{"formula": "Al2GaP2As", "sg": "P3m1", "case": "(11-20) facet, t_film = 7.8 Å", "xc": "PBEsol+D3(BJ)", "conduction band minimum below the vacuum level [eV]": 4.24}
{"formula": "LaLuO3 (lanthanum lutetium oxide)", "sg": "P3m1", "case": "(11-20) facet, t_film = 7.5 Å", "xc": "DFT (r2SCAN)", "conduction band minimum below the vacuum level [eV]": 1.02}
{"formula": "BP", "sg": "P63/mmc", "case": "sheet, 3 layers", "xc": "hybrid DFT (HSE06)", "conduction band minimum below the vacuum level [eV]": 4.93}
{"formula": "ordered Ga0.5Al0.5P", "sg": "R3m", "case": "(11-20) facet, t_film = 3.9 Å", "xc": "HSE06@PBE", "conduction band minimum below the vacuum level [eV]": 3.46}
{"formula": "Ga2AlAs3", "sg": "Cm", "case": "(010) facet, t_film = 18.1 Å", "xc": "DFT-PBEsol", "conduction band minimum below the vacuum level [eV]": 4.22}
{"formula": "HfTiO4", "sg": "C2/m", "case": "(100) surface, 15.2 Å film", "xc": "DFT-PBEsol", "conduction band minimum below the vacuum level [eV]": 3.75}
{"formula": "CsLiCrO4 (cesium lithium chromate)", "sg": "F-43m", "case": "(110) facet, t_film = 14.5 Å", "xc": "DFT-PBEsol", "remark": "doubtful", "conduction band minimum below the vacuum level [eV]": 4.16}
{"formula": "ilmenite potassium metaantimonate", "case": "(10-11) facet, t_film = 4.5 Å", "xc": "PBEsol+D3", "conduction band minimum below the vacuum level [eV]": 2.70}
{"formula": "ordered PbS0.5Se0.5", "sg": "P4/mmm", "case": "(110) facet, t_film = 9.0 Å", "xc": "HSE06@PBE", "conduction band minimum below the vacuum level [eV]": 3.53}
{"formula": "chalcopyrite CuGaTe2", "sg": "I-42d", "case": "(110) surface, 8.6 Å film", "xc": "DFT-PBE", "conduction band minimum below the vacuum level [eV]": 3.86}
{"formula": "PbSnSSe", "sg": "R3m", "case": "(11-20) surface, 6.4 Å film", "xc": "DFT-PBEsol", "conduction band minimum below the vacuum level [eV]": 3.98}
{"formula": "ordered In0.5Ga0.5Se0.5Te0.5", "sg": "P3m1", "case": "2D sheet, layer count 1", "xc": "DFT (LDA)", "remark": "doubtful", "conduction band minimum below the vacuum level [eV]": 4.76}
{"formula": "LaTaO4 (lanthanum tantalate)", "sg": "C2/c", "case": "(010) facet, t_film = 5.7 Å", "xc": "PBE0@PBE", "remark": "doubtful", "conduction band minimum below the vacuum level [eV]": 0.84}
{"formula": "PtSTe", "sg": "P3m1", "case": "(11-20) facet, t_film = 3.8 Å", "xc": "DFT-PBEsol", "conduction band minimum below the vacuum level [eV]": 3.95}
{"formula": "In2SeS", "sg": "Pmn21", "case": "(100) surface, 8.1 Å film", "xc": "DFT-PBEsol", "conduction band minimum below the vacuum level [eV]": 4.54}
{"formula": "zinc blende ZnS", "sg": "F-43m", "case": "(110) facet, t_film = 7.6 Å", "xc": "hybrid DFT (HSE06)", "conduction band minimum below the vacuum level [eV]": 3.04, "observed": "electron affinity 3.8 eV ((110) face, photoemission ionisation energy minus band gap)"}
{"formula": "ZrGeTe4", "sg": "Cmc2_1", "case": "(110) facet, t_film = 11.6 Å", "xc": "DFT (r2SCAN)", "conduction band minimum below the vacuum level [eV]": 4.25}
{"formula": "Li3Zn2SbO6", "sg": "C2/m", "case": "(010) surface, 9.2 Å film", "xc": "PBE0@PBE", "conduction band minimum below the vacuum level [eV]": 2.71}
{"formula": "InTe (indium monotelluride)", "sg": "P6_3/mmc", "case": "2D sheet, 3-layer", "xc": "DFT (LDA)", "conduction band minimum below the vacuum level [eV]": 4.29}
{"formula": "ordered In0.4Ga0.4Al0.2P", "sg": "Imm2", "case": "(010) facet, t_film = 6.0 Å", "xc": "DFT (LDA)", "conduction band minimum below the vacuum level [eV]": 5.21}
{"formula": "InAl2P2As", "sg": "P3m1", "case": "(11-20) surface, 4.0 Å film", "xc": "DFT (r2SCAN)", "conduction band minimum below the vacuum level [eV]": 3.63}
{"formula": "ordered In0.5Ga0.5Se", "sg": "R3m", "case": "2D sheet, layer count 1", "xc": "DFT (LDA)", "remark": "doubtful", "conduction band minimum below the vacuum level [eV]": 4.55}
{"formula": "RbBSe3", "sg": "P2_1/c", "case": "(010) facet, t_film = 6.1 Å", "xc": "DFT-PBEsol", "conduction band minimum below the vacuum level [eV]": 1.99}
{"formula": "ordered AlP0.5Sb0.5", "sg": "R3m", "case": "(11-20) facet, t_film = 8.2 Å", "xc": "hybrid DFT (HSE06)", "conduction band minimum below the vacuum level [eV]": 4.05}